DFT results

According to PBEsol, Sr2ZnSn2OS6 (P-421m) has a ΔE_f of -1.24 eV/atom.

At the OFR2 level, ThRh3 (Pm-3m) shows a ΔE_f of -0.68 eV/atom. In the lab, it shows a formation enthalpy of -321.7 kJ/mol (cubic, 298 K).

According to PBE0, cotunnite (PbCl2) (Pnma) has a ΔE_f of -1.25 eV/atom. In the lab, it shows a formation enthalpy of -359.4 kJ/mol, or -1.242 eV/atom (C23, 298.15 K).

According to HSE06, KAg11V4O16 (Pbca) has a ΔE_f of -1.24 eV/atom.

According to r2SCANh, spinel ZnCr2S4 (Fd-3m) has a ΔE_f of -1.14 eV/atom.

At the BEEF-vdW level, LuSi (Cmcm) shows a ΔE_f of -0.75 eV/atom.

At the r2SCAN+D4 level, rock-salt LaSb (Fm-3m) shows a ΔE_f of -1.53 eV/atom. Experimentally, it has a formation enthalpy of -261.1 kJ/mol (300 K, direct-reaction isoperibol calorimetry).

According to PBE, CuCd(SeO3)2 (P21/c) has a ΔE_f of -0.83 eV/atom.

According to optB86b-vdW, IrS2 (Pnma) has a ΔE_f of -0.47 eV/atom. When it is measured, the formation enthalpy is -33 kcal/mol, or -0.477 eV/atom (298 K).

According to rev-vdW-DF2, Nowotny–Juza LiZnN has a ΔE_f of -0.37 eV/atom. As measured, it has a formation enthalpy of -137 kJ/mol (powder, high-temperature oxide melt drop solution calorimetry).

At the revTPSS level, Heusler Co2MnSi (Fm-3m) shows a ΔE_f of -0.55 eV/atom. In experiments on it, the formation enthalpy is -169.6 kJ/mol, or -0.4394 eV/atom (powder, 298 K, high-temperature direct synthesis calorimetry).

At the rVV10 level, huntite-type YAl3(BO3)4 shows a ΔE_f of -3.01 eV/atom.